CuVSSe [Pmm2], +1% biaxial strain in the (001) plane, other dimensions held
functional: DFT (LDA)
net magnetization: 0.50 Bohr magnetons per atom

monoclinic VCl2 [C2/m], -2% biaxial strain in the (001) plane
functional: DFT (LDA)
net magnetization: 0.00 Bohr magnetons per atom

monoclinic MnFe2CoNi8 [C2/m]
functional: DFT (PBEsol)
net magnetization: 1.29 Bohr magnetons per atom

trigonal MnFe2Ni9 [P-3m1], +0.75% biaxial strain in the (0001) plane
functional: WC
net magnetization: 1.19 Bohr magnetons per atom

antiperovskite Co3GaN
functional: LAK
net magnetization: 0.76 Bohr magnetons per atom

FePb2TaO6 [Fm-3m]
functional: revPBE
remark: not the ground state
net magnetization: 0.50 Bohr magnetons per atom

orthorhombic NdGeSi [Imma], -4.5% biaxial strain in the (001) plane, other dimensions held
functional: DFT (LDA)
net magnetization: 1.15 Bohr magnetons per atom

tetragonal Ca3NiTaO7 [I4mm]
functional: DFT (r2SCAN)
net magnetization: 0.08 Bohr magnetons per atom

L10 CoPt [P4/mmm], at 3 GPa
functional: DFT (PBE)
net magnetization: 1.10 Bohr magnetons per atom
measured: CoPt (P4/mmm) at ambient pressure: net moment 1.2 μB/atom

orthorhombic CaMgMn2Bi4 [Pmm2]
functional: DFT (r2SCAN)
net magnetization: 0.00 Bohr magnetons per atom

tetragonal BaMnPBi [I4/mmm]
functional: DFT (r2SCAN)
net magnetization: 0.00 Bohr magnetons per atom

monoclinic FeCo2NiB4 [Pm], -4.5% biaxial strain in the (100) plane
functional: revPBE
net magnetization: 0.03 Bohr magnetons per atom

tetragonal CuZrWO6 [P4_2nm]
functional: PBE+U
net magnetization: 0.11 Bohr magnetons per atom

tetragonal Sr2RuNbO6 [P4/mmm]
functional: DFT (PBEsol)
net magnetization: 0.10 Bohr magnetons per atom

trigonal MgCuZn4O6 [P3m1]
functional: DFT (PBE)
net magnetization: 0.04 Bohr magnetons per atom

monoclinic CrPS4 [C2/m]
functional: r2SCAN+rVV10
net magnetization: 0.50 Bohr magnetons per atom

tetragonal FeTe [P4/nmm], on the lattice of FeSe
functional: DFT (LDA)
net magnetization: 1.02 Bohr magnetons per atom

MnFeNi2 [Cmmm], -1.2% biaxial strain in the (100) plane
functional: DFT (PBEsol)
net magnetization: 0.00 Bohr magnetons per atom

Fe3Ni3C2 [C2], -4.5% uniaxial strain along [001], other dimensions held
functional: DFT (PBE)
net magnetization: 0.78 Bohr magnetons per atom

huntite-type GdGa3B4O12
functional: DFT (PBE)
net magnetization: 0.35 Bohr magnetons per atom

rhombohedral Li4TaCo3O8 [R-3m]
functional: PBE+U
net magnetization: 0.62 Bohr magnetons per atom

cubic IrAu [Pm-3m]
functional: WC
net magnetization: 0.00 Bohr magnetons per atom

O3-type NaCrS2 [R-3m], -3% biaxial strain in the (0001) plane
functional: DFT (PBEsol)
net magnetization: 0.75 Bohr magnetons per atom

La2FeAlO6 [R-3]
functional: revPBE
remark: not the ground state
net magnetization: 0.50 Bohr magnetons per atom

orthorhombic SbVCl4I4 [Pmmm]
functional: PBE+D3(BJ)
net magnetization: 0.09 Bohr magnetons per atom

monoclinic CrHfF7 [P2_1]
functional: PBE+U
net magnetization: 0.33 Bohr magnetons per atom

triclinic SrMn2Si2O8 [P1]
functional: PBE+U
net magnetization: 0.61 Bohr magnetons per atom

L12 PtNi3 [Pm-3m]
functional: LAK
net magnetization: 0.77 Bohr magnetons per atom
measured: saturation moment per atom 0.38 μB (Cu3Au type (L1_2), ordered, annealed, ordered; extrapolated to 0 K)

tetragonal LaMn2Si2 [I4/mmm], +4.5% uniaxial strain along [110]
functional: MS2
net magnetization: 0.81 Bohr magnetons per atom
measured: unstrained LaMn2Si2 (ThCr2Si2 type, I4/mmm): saturation moment per atom 0.616 μB (powder, 4.2 K, at 20 kOe, Faraday method)

trigonal TiReS4 [P-3m1]
functional: optB88-vdW
net magnetization: 0.00 Bohr magnetons per atom

Fe6Co5Ni [Pmmm]
functional: vdW-DF-cx
net magnetization: 2.17 Bohr magnetons per atom

cubic Cr3Au3C [Fd-3m]
functional: DFT (PBE)
net magnetization: 0.41 Bohr magnetons per atom